| Formula | Symmetry | Case | Functional | Remark | Result | experiment |
|---|---|---|---|---|---|---|
| wurtzite aluminum nitride | - | under biaxial strain of -2% in the (0001) plane | PET-OMat-S (machine-learned potential) | - | volume per atom 10.3 A^3/atom | unstrained AlN (P63mc): volume = 10.43 Å³/atom (diffraction) |
| body-centered cubic niobium | - | pressure: 2 GPa | PET-OMAD-S (machine-learned potential) | - | bulk modulus B0 154 GPa | Nb (bcc, Im-3m) at ambient pressure: bulk modulus = 170 GPa |
| rock-salt barium sulfide | - | pressure: 3 GPa | DFT-PBEsol | - | direction-averaged lattice contribution to the thermal conductivity at room temperature 9.908 W/m-K; lattice thermal conductivity (κxx + κyy + κzz)/3 at room temperature with one isotope per element 10.01 W/m-K | - |
| ZnSiN2 | P3m1 | -2% biaxial strain in the (0001) plane | DFT-PBEsol | - | hole eff. mass (directional harmonic avg.) 0.664 m0; Voigt–Reuss–Hill shear modulus 98.92 GPa; Young's modulus E in the Hill approximation 256.2 GPa; C11 356.8 GPa; C12 147.7 GPa | - |
| HfZrCAs | No. 123 | - | SevenNet-0 (machine-learned potential) | without LO-TO splitting | highest optical phonon frequency at Γ 294 1/cm | - |
| KCdP | No. 129 | - | DFT (LDA) | - | volume per atom 23.8 A^3/atom | - |
| Au2AgSn | P-6m2 | - | DFT-r2SCAN | without LO-TO splitting | highest optical phonon frequency at Γ 146 1/cm | - |
| WRu2Al | No. 225 | - | DFT-PBEsol | - | isotropic Poisson ratio (VRH) 0.403 | - |
| ordered Mg0.25Zn0.75F2 | No. 71 | - | PBE+D3(BJ) | doubtful: it includes the strain energy of another functional's geometry | mixing energy relative to MgF2 and ZnF2 in the P42/mnm structure 4.811 meV/atom | - |
| ScInGaN3 | No. 156 | - | DFT-r2SCAN | - | electron effective mass m* 0.42 m0 | - |
| tetragonal cesium superoxide | - | - | revPBE | - | electronic density of states near the Fermi level (within about 0.2 eV) 2.401 states/eV per atom; Fermi velocity averaged over the Fermi surface 0.723 10⁵ m/s | - |
| HfVNbN3 | No. 107 | - | DFT-PBEsol | not the ground state; doubtful | volume per atom 10.3 A^3/atom | - |
| MgZn2O3 | No. 156 | - | DFT-PBEsol | - | C33 225.2 GPa; C44 34.94 GPa; isotropic Poisson ratio (VRH) 0.364; aggregate compressional wave velocity VP 6.353 km s⁻¹; isotropic aggregate VS 2.936 km s⁻¹; elastic Debye temperature θD 432.5 K | - |
| cadmium metaarsenate | No. 162 | under uniaxial strain of +2.25% in the [0001] direction | DFT-PBEsol | without LO-TO splitting | highest optical phonon frequency at Γ 714 1/cm | - |
| TiNiGe half-Heusler | - | pressure: 12 GPa | PET-OMat-S (machine-learned potential) | - | volume per atom 14.0 A^3/atom | - |
| AgRh3 | No. 221 | - | rSCAN | doubtful: it includes the strain energy of another functional's geometry | enthalpy of mixing ΔH_mix with respect to pure Fm-3m rhodium and Fm-3m silver 280.3 meV/atom | - |